Calculations on Ca2AgIn (space group P4/mmm) with r2SCAN+SOC yield a V/N of 26.7 A^3/atom.
Calculations on O5Ta2 (space group Cmmm) (+3.6% biaxial strain in the (100) plane) with DD-RSH-CAM+SOC yield a theoretical smallest direct gap of 5.013 eV. Experiment gives unstrained O5Ta2 (Amm2) a band gap of 4.0 eV (powder, diffuse reflectance).
Calculations on O3SnZn (space group Amm2) with r²SCAN yield a formation energy per atom of -1.48 eV/atom.
Calculations on AlGa2LuO6 (space group R-3) with MACE-MPA-0 (machine-learned potential) yield a min. optical phonon freq. at Γ (imag. as negative) of 92.43 cm⁻¹.
With BEEF-vdW, we obtain for Hg3SeTe2 (space group I-4m2) (-1.5% uniaxial strain along [100]) a V/N of 36.0 A^3/atom.
Calculations on GeMn2SiY (space group I4mm) with PBEsol+DMFT yield a theoretical Eg of 0.00 eV.
Calculations on Pb4SSe2Te (space group P2/m) with HISS+SOC yield a V/N of 29.1 A^3/atom.
Calculations on C3Si2Ti (space group Pmm2) with PBEsol (remark: doubtful) yield a reciprocal of the direction-averaged inverse hole effective mass of 1.011 m_e.